Calculated properties

CuF2 (copper difluoride), freestanding sheet, biaxially strained in plane by +1.2%
functional: PBEsol+U
E_vac − E_CBM: 5.94 eV

α-Zr (P63/mmc), +1% biaxial strain in the (10-10) plane
functional: EAM (force field)
lowest ω_opt(Γ) (< 0 if imaginary): 85.36 cm-1

Au2N3I (#166)
functional: SevenNet-l3i5 (machine-learned potential)
remark: doubtful: it relaxed to a cell whose proportions differ from the given one's by over 8%; without LO-TO splitting
highest phonon wavenumber at q = 0 (without LO–TO splitting): 615 cm-1

SnGe7Si4 (#8)
functional: DFT (r2SCAN)
remark: doubtful: the gap is so narrow that the bands may be inverted
hole eff. mass (directional harmonic avg.): 0.130 mₑ

CaMgCo2Al8 (Cmmm)
functional: WC
calculated band gap: 0.00 eV

MgZn2Se3 (P3m1)
functional: HSE06@PBE
calculated minimum vertical band gap: 2.555 eV

MoRu (P-6m2), -1.2% biaxial strain in the (0001) plane
functional: DFT-PBEsol
strain along the (0001) plane normal: 0.696 %

FeTe (ferrous telluride), freestanding sheet, same cell size and shape as FeSe
functional: DFT-PBE
remark: doubtful
density of states within about 0.2 eV of the Fermi energy: 0.546 states/eV per atom
spin polarization ratio near the Fermi energy: 15.40 %

Hf2N2S (#164)
functional: DFT-PBE
ΔEf: -1.76 eV per atom

Zr4AgCu (C2/m)
functional: MACE-MPA-0 (machine-learned potential)
V/N: 20.5 Å3/atom

TiVCr2C2 (P4mm)
functional: DFT-PBEsol
calculated band gap: 0.00 eV

CdB2HfO6 (R-3), +1.6% biaxial strain in the (0001) plane
functional: MACE-MPA-0 (machine-learned potential)
total energy per atom referenced to zero strain: 4.892 meV per atom
average in-plane stress (σxx + σyy)/2 (tensile > 0): 4.340 GPa

Mg2ZnO3 (#164)
functional: DFT (r2SCAN)
a-axis lattice constant: 3.471 Å
lattice constant c: 12.76 Å
theoretical density: 4.043 g/cc
mean nearest-neighbor separation: 2.004 Å

rocksalt tantalum(IV) carbide (#225), at 7.5 GPa
functional: DFT-PBE
a-axis lattice constant: 4.442 Å
theoretical density: 14.62 g/cc
mean nearest-neighbor separation: 2.221 Å
smallest first-neighbour distance of carbon: 2.221 Å
longest C–neighbour distance in the first coordination sphere: 2.221 Å
relative volume change: -2.191 %
experiment: TaC (Fm-3m) at ambient pressure: a = 4.456 Å, density 14.3 g/cm³ (298 K)

Pb6CdSe7 (#166)
functional: DFT-PBE
remark: doubtful: it includes the strain energy of another functional's geometry
ΔEf: -0.55 eV per atom

δ-divanadium pentoxide (#15)
functional: DFT-PBE
calculated minimum vertical band gap: 1.447 eV
experiment: V2O5 (Pmmn): smallest direct gap 2.3 eV (powder, diffuse reflectance)